{"compound": "trigonal ScAuAsCl", "space_group": "P3m1", "method": "rev-vdW-DF2", "ρ [g/cm^3]": 5.849, "⟨d_NN⟩ [Å]": 2.578, "a-axis length [Å]": 4.151, "lattice parameter c [Å]": 6.702, "⟨d_NN⟩ (Sc site, 4-fold coordination) [Å]": 2.675}
{"compound": "monoclinic Al₂Ga₃InN₆", "space_group": "Cm", "system": "biaxially strained by -0.75% in the (001) plane", "method": "GGA-PBE", "a-axis length [Å]": 16.77, "b-axis length [Å]": 3.212, "lattice parameter c [Å]": 5.301, "ρ [g/cm^3]": 5.374, "⟨d_NN⟩ [Å]": 1.934, "smallest first-neighbour distance of indium [Å]": 2.103}
{"compound": "D023 Al₃Zr", "system": "pressurized to 15 GPa", "method": "GGA-PBEsol", "average DOS within approximately ±0.2 eV of the Fermi level [states/eV per atom]": 0.251}
{"compound": "L12 NiAu3", "space_group": "Pm-3m", "method": "PET-OMat-S (machine-learned potential)", "bulk modulus B [GPa]": 147}
{"compound": "tetragonal ordered CoGa₀.₅Al₀.₅", "space_group": "P4/mmm", "method": "optB88-vdW", "mean atomic volume [A^3/atom]": 11.8}
{"compound": "monoclinic CoLiF₄", "space_group": "P2₁/c", "system": "uniaxial strain ∥ [100]: -3%", "method": "r²SCAN", "remark": "not the ground state", "mean atomic volume [A^3/atom]": 10.5, "experiment": "unstrained CoLiF4 (P21/c): volume 10.61 Å³/atom (diffraction)"}
{"compound": "hexagonal ordered In₀.₅Ga₀.₅S", "space_group": "P6̄m2", "system": "biaxially strained by +3% in the (0001) plane", "method": "PBE+D3(BJ)", "a-axis length [Å]": 3.839, "lattice parameter c [Å]": 15.55, "ρ [g/cm^3]": 4.161, "⟨d_NN⟩ [Å]": 2.470, "smallest first-neighbour distance of indium [Å]": 2.524, "distance from indium to the furthest atom in its first coordination sphere [Å]": 2.794}
{"compound": "monoclinic ordered In₀.₇₅Ga₀.₂₅As", "space_group": "Cm", "method": "GGA-PBEsol", "lowest Γ-point phonon frequency excluding acoustic modes (imaginary reported as negative) [cm⁻¹]": 42.02}